First-principles data

MACE-MPA-0 (machine-learned potential) run on KAsO2 [Pbcm, #57] finished: cell volume per atom = 20 A^3/atom [experiment: volume = 18.03 Å³/atom (diffraction)]